SiGe (space group I-4m2)
functional: r²SCAN
remark: without LO-TO splitting
highest phonon wavenumber at q = 0 (without LO–TO splitting): 479 cm⁻¹
measured: Si0.5Ge0.5 (diamond-type random alloy, Fd-3m): highest zone-centre phonon 490 cm⁻¹ (film, 300 K, Raman scattering)

BaSrCuO3 (space group Imm2)
functional: SevenNet-0+D3(BJ) (machine-learned potential)
bulk modulus K: 94 GPa

ordered Mg0.25Cd0.75Se0.5Te0.5 (space group P3m1)
functional: SevenNet-0 (machine-learned potential)
heat of formation: -0.68 eV/atom

ordered Hf0.5Zr0.5Cl4 (space group P2), +1.5% (001) biaxial strain
functional: PBE0@PBE
computed E_g^dir: 6.033 eV

Sr3Tc2O8 (space group R-3m)
functional: LAK
computed E_g: 0.00 eV

Cd2ZnSe3 (space group P3m1)
functional: Stillinger-Weber (force field)
G_H: 30.11 GPa
VRH-averaged elastic modulus E: 77.00 GPa
C11: 107.9 GPa
C12: 39.79 GPa
C13: 32.85 GPa
C33: 96.34 GPa

Cd2AsI (space group P3m1)
functional: PBE+D3(BJ)
remark: doubtful: the k-mesh, or the interpolation on it, may be too coarse
transverse acoustic velocity v_T in polycrystalline form: 0.994 km/s
Debye temperature from elastic wave velocities: 104.4 K

Sc3InN4 (space group Cmmm)
functional: DFT-LDA
computed E_g: 0.64 eV

KAgBr2 (space group P-3m1), at 3 gigapascals
functional: PET-OMat-S (machine-learned potential)
mean atomic volume: 27.5 Å³/atom

TaNbS5 (space group I4mm)
functional: GGA-PBEsol
mean atomic volume: 33.6 Å³/atom

CrMoRu6 (space group Pmm2), lattice fixed to that of CrMoNi6
functional: SCAN
electronic DOS in a window of about ±0.2 eV centered on the Fermi energy: 0.750 states/eV per atom

ZrGe3Si2N8 (space group C2), -1.5% (001) biaxial strain
functional: GGA-PBEsol
a-axis length: 9.520 Å
lattice parameter b: 6.587 Å
lattice constant c: 6.589 Å
volumetric mass density: 5.160 g/cc
average nearest-neighbor distance: 1.774 Å
shortest Zr nearest-neighbour distance: 2.017 Å

TiGe2 (space group P6/mmm)
functional: r²SCAN
heat of formation: -0.03 eV/atom

AgNaCl2 (space group R-3m)
functional: GGA-PBE
remark: doubtful: it includes the strain energy of another functional's geometry
heat of formation: -1.13 eV/atom

PtCu2 (space group P-3m1), +0.5% biaxial strain in the (0001) plane
functional: PET-MAD-S 1.6 (machine-learned potential)
strain energy E_s: 0.660 meV atom⁻¹
average in-plane normal stress (+ tensile, − compressive): 1.592 GPa

TaRuCN (space group P3m1)
functional: WC
electronic DOS in a window of about ±0.4 eV centered on the Fermi energy: 0.541 states/eV per atom

NaCl-type CsI, (001) biaxial strain, ε_∥ = +3%, ε_⊥ = 0
functional: GW (G₀W₀@PBE)
computed E_g: 5.84 eV
measured: CsI (Pm-3m): band gap 6.14 eV (at 9 K, by three-photon spectroscopy, on a single crystal)

ordered Ga0.6Al0.4As0.4Sb0.6 (space group R3m)
functional: PET-OMAD-S (machine-learned potential)
mean atomic volume: 26.2 Å³/atom

RuO2 (space group Fm-3m)
functional: GGA-PBE
remark: doubtful: it includes the strain energy of another functional's geometry
ΔE relative to the rutile structure: 207.9 meV atom⁻¹

MnCoPd2 (space group Pmmm)
functional: MACE-MPA-0 (machine-learned potential)
bulk modulus K: 156 GPa

Sr2NiReO6 (space group Fm-3m)
functional: GGA-PBE
mean atomic volume: 12.6 Å³/atom
measured: Sr2NiReO6 (I4/m): volume 12.17 Å³/atom (diffraction)

PdPtNi6 (space group P4/mmm)
functional: PET-OMat-S (machine-learned potential)
mean atomic volume: 12.1 Å³/atom

rock-salt KI, at 2 gigapascals
functional: PET-MAD-S 1.6 (machine-learned potential)
mean atomic volume: 39.1 Å³/atom
measured: KI (Fm-3m) at ambient pressure: volume 43.78 Å³/atom (diffraction)

wurtzite GaP (space group P63mc), -2.4% uniaxial strain along [0001], other dimensions held
functional: GW (G₀W₀@PBE)
computed E_g^dir: 1.853 eV
measured: GaP (P63mc): band gap 2.19 eV (nanostructure, film, 10 K, photoluminescence excitation)

TiNb2N3 (space group C2/m)
functional: GGA-PBE
remark: without LO-TO splitting
highest phonon wavenumber at q = 0 (without LO–TO splitting): 592 cm⁻¹

CuSiO3 (space group Pmn21), at 2 gigapascals
functional: DFT-LDA
electronic DOS in a window of about ±0.2 eV centered on the Fermi energy: 0.423 states/eV per atom

ordered W0.25Mo0.75N (space group C2/m), -0.75% (001) biaxial strain
functional: GGA-PBE
electronic DOS in a window of about ±0.2 eV centered on the Fermi energy: 0.451 states/eV per atom
strain energy E_s: 2.723 meV atom⁻¹
average in-plane normal stress (+ tensile, − compressive): -5.836 GPa

ordered GeS0.25Se0.75 (space group Pm), -1% [001] uniaxial strain
functional: rev-vdW-DF2
first-shell Se bond distance (max.): 2.603 Å
mean transverse normal strain: 0.170 %

Sc2InAlO6 (space group P-6m2)
functional: GGA-PBEsol
volumetric mass density: 4.687 g/cc
average nearest-neighbor distance: 1.995 Å
a-axis length: 3.382 Å
lattice constant c: 11.72 Å
average of the 5 shortest interatomic distances from the In site: 2.044 Å

rock-salt CsF, at 2 gigapascals
functional: GGA-PBEsol
mean atomic volume: 24.8 Å³/atom
measured: CsF (Fm-3m) at ambient pressure: volume 27.11 Å³/atom (diffraction)

ordered BaZr0.5Ti0.5O3 (space group P4/mmm), +2.4% [100] uniaxial strain
functional: rigid-ion Morse (force field)
strain energy E_s: 6.192 meV atom⁻¹
uniaxial stress (+ tensile, − compressive): 5.944 GPa

ordered Hf0.25Zr0.75Se2 (space group Pmmm)
functional: GGA-PBE
volumetric mass density: 6.358 g/cc
average nearest-neighbor distance: 2.789 Å
a-axis length: 4.935 Å
lattice parameter b: 6.649 Å
lattice constant c: 8.628 Å
average of the 4 shortest interatomic distances from the Se site: 2.854 Å